Simulation summary

Q: What does the Bethe-Salpeter equation (on r²SCAN's bands, from G0W0's gap) give for BaGeO3 (space group P-1) (gap: G0W0)?
A: The calculated photon energy of the first bright exciton (counted from G0W0's gap) is 5.73 eV.

Task: estimate the r2SCAN meta-GGA result for C16 Zr2Ni (space group I4/mcm).
Answer: net magnetic moment 0.00 μB/atom

Task: estimate the r²SCAN+rVV10 result for AuAlS$_{2}$ (space group R-3m).
Answer: density-of-states mass of the electrons 0.81 mₑ, electron mass in the lightest direction 0.28 mₑ, electron mass in the heaviest direction 0.46 mₑ, electrons' distance to the next band at their edge 2.21 eV, density-of-states mass of the holes 2.68 mₑ and hole mass in the lightest direction 0.66 mₑ

Q: What does r2SCAN meta-GGA give for KY$_{2}$CuS$_{4}$ (space group Cmcm)?
A: The electronic permittivity by r2SCAN is 5.83.

Task: estimate the r²SCAN, for the best-conducting or the mean polarisation result for CaGaSn (space group P6$_{3}$/mmc).
Answer: energy of the lowest plasmon for the best-conducting or the mean polarisation 12.65 eV

Task: estimate the r2SCAN meta-GGA result for AcBiTe (space group P4/nmm).
Answer: formation energy -1.44 eV/atom

Task: estimate the r2SCAN meta-GGA result for cuprostibite (dicopper antimonide).
Answer: share of sunlight that a flat surface absorbs 37 %, plasmonic quality −ε1/ε2 at 633 nm 0.00 and reflectance at 633 nm 41 %

Task: estimate the r2SCAN meta-GGA result for AuRhS$_{2}$ (space group R-3m).
Answer: electronic permittivity 12.39, lowest optical vibration at Γ 85 cm⁻¹ and highest vibration at Γ, with the longitudinal shift 440 cm⁻¹

Task: estimate the r²SCAN with independent particles and HSE06's gap result for Hg2Mo2O7 (space group P-1).
Answer: electronic permittivity by independent particles 4.67, spread of the onset of absorption between polarisations 0.16 eV and absorption coefficient at 589 nm 0.00 per μm

Q: What does isotropic Eliashberg theory in r²SCAN give for Li$_{2}$Ti$_{4}$N$_{5}$ (space group P-3m1)?
A: The superconducting temperature by isotropic Eliashberg theory in r2SCAN is 17.4 K.

Task: estimate the r²SCAN+rVV10 result for gallium oxybromide (space group Pca2$_{1}$).
Answer: formation energy -1.59 eV/atom

Q: What does rev-vdW-DF2 give for lithium hydroxide (space group P4/nmm)?
A: The net magnetic moment is 0.00 μB/atom.

Q: What does r²SCAN+rVV10 with independent particles and r²SCAN+rVV10's gap, at long wavelengths give for CsYCdSe$_{3}$ (space group Cmcm) (gap: own, wavelength: 589, thickness: 500)?
A: The long-wave refractive index by independent particles is 2.38 and the long-wave birefringence by independent particles is 0.135.

Q: What does r2SCAN meta-GGA give for Ru2B3 (space group R-3m)?
A: The density is 8.32 g/cm³, the cohesive energy is 6.50 eV/atom and the states at Fermi level is 0.249 per eV per atom.
In the lab, Ru2B3 (hexagonal, P63/mmc) shows a density of 8.32 g/cm³ (theoretical density).

Q: What does r2SCAN meta-GGA give for LiPd$_{2}$Sn (space group Fm-3m)?
A: The calculated band gap is 0.00 eV.

Q: What does DD-r²SCANH give for KAlS2 (space group Pna21)?
A: The calculated band gap is 5.97 eV.

Task: estimate the HSE06 hybrid DFT result for γ-magnesium orthosilicate.
Answer: calculated band gap 6.99 eV
In the lab, Mg2SiO4 (forsterite, Pnma) shows a band gap of 8.8 eV (298 K, approximate value).

Q: What does r²SCAN, of the electrons alone, at long wavelengths give for LiSrBiSe3 (space group Imm2)?
A: The birefringence is 1.319 and the refractive index is 3.259.

Task: estimate the r2SCAN meta-GGA result for RbSbB$_{2}$O$_{6}$ (space group Pmn2$_{1}$).
Answer: net magnetic moment 0.00 μB/atom

Q: What does r2SCAN meta-GGA give for TlCaF3 (space group Pnma)?
A: The density is 5.77 g/cm³, the energy above competing phases is 33 meV/atom and the cohesive energy is 4.61 eV/atom.

Q: What does r2SCAN meta-GGA give for potassium iodate (space group P-42$_{1}$c)?
A: The volume is 17.9 Å³/atom.
Experiment gives KIO3 (P1) a volume of 17.76 Å³/atom (diffraction).

Q: What does r2SCAN meta-GGA give for Li2ThN2 (space group P-3)?
A: The density-of-states mass of the electrons is 3.67 mₑ, the electron mass in the lightest direction is 1.44 mₑ, the electron mass in the heaviest direction is 1.59 mₑ, the electrons' distance to the next band at their edge is 0.05 eV, the density-of-states mass of the holes is 1.05 mₑ and the hole mass in the lightest direction is 0.97 mₑ.

Task: estimate the r2SCAN meta-GGA result for Y$_{2}$NiGa$_{3}$ (space group P3m1).
Answer: density 6.28 g/cm³, energy above competing phases 44 meV/atom, cohesive energy 4.26 eV/atom and states at Fermi level 0.38 per eV per atom

Task: estimate the DFT (PBEsol) result for Pt$_{4}$CuGaGe (space group P4/mmm).
Answer: logarithmic mean energy of the phonons that couple 10.9 meV and product of λ and the phonons' mean square energy 39 meV²